Computed values

tetragonal strontium lanthanum gallium oxide (SrLaGaO₄) in I4mm / HSE06 / computed least direct gap: 5.02 eV
Sr3Fe3O8 in Cmmm / r2SCAN / magnetic moment: 0.00 μB per atom
full-Heusler TiFe₂Ge in Fm3̄m / PBE / formation energy: -0.48 eV per atom
NaAgPb2F6 in R3 / r2SCAN / volume: 16.0 Å³ per atom
trigonal lithium beryllium vanadium fluoride (Li₃Be₂V₂F₁₃) in P312 / r2SCAN / computed least direct gap: 1.16 eV
rhombohedral lithium calcium vanadium nitride (Li₃CaVN₃) in R3̄ / r2SCAN+rVV10 / volume: 11.2 Å³ per atom
tetragonal Ag₂AuIn₆ intermetallic in I4/mmm / PBEsol / computed band gap: 0.00 eV
monoclinic Ho₂B₃F₁₅ in Pc / HSE06 / formation energy: -3.50 eV per atom
Li3CrCl6 in C2/m / r2SCAN+rVV10 / volume: 19.1 Å³ per atom
CrWO3F3 in P1 / r2SCAN+U / density: 5.43 g/cm³ / energy above competing phases: 6 meV/atom
β-Fe₂O₅P in I4₁/amd / r2SCAN / energy above competing phases: -34 meV/atom
hexagonal cesium calcium chloride (CsCaCl₃) in P6₃/mmc / HSE06 / computed least direct gap: 6.43 eV
monoclinic VClF₂ in Cc / r2SCAN+U / formation energy: -2.53 eV per atom
rhombohedral lithium beryllium arsenide (LiBeAs) in R3m / HSE06 / computed least direct gap: 2.60 eV
monoclinic ScFe₆Co₆ intermetallic in C2/m, transition: Curie / PBE force theorem, mean field / mean-field Curie temperature by the force theorem: 2034 K
hexagonal Lu₂Cd intermetallic in P6₃/mmc / r2SCAN / volume: 25.7 Å³ per atom
triclinic Li₃AsF₆ in P1 / r2SCAN / volume: 11.0 Å³ per atom
monoclinic WBr₂F in C2/m / r2SCAN+rVV10 / volume: 22.8 Å³ per atom
tetragonal MnCoPt₂ intermetallic in I4̄m2 / r2SCAN+rVV10 / density: 14.98 g/cm³ / energy above competing phases: 121 meV/atom / cohesive energy: 5.52 eV/atom / states at Fermi level: 0.60 per eV per atom
CaFeSi in P4/nmm, transition: Néel / r2SCAN linear response, mean field / mean-field Néel temperature by linear response: 512 K
AlB2-type ScB₂ in P6/mmm / r2SCAN / density: 3.67 g/cm³ / cohesive energy: 6.37 eV/atom / states at Fermi level: 0.28 per eV per atom; vs experimental value: density 3.642 g/cm³ (AlB2 type)
anhydrite II (CaSO₄) / DD-RSH-CAM / computed excess of the least direct gap over the band gap by DD-RSH-CAM: 0.51 eV
pseudolyonsite (V₂Cu₃O₈) / r2SCAN / volume: 11.5 Å³ per atom; vs experimental value: volume 11.40 Å³/atom (diffraction)
Tm4Nb2O11 in P1 / PBE / volume: 12.6 Å³ per atom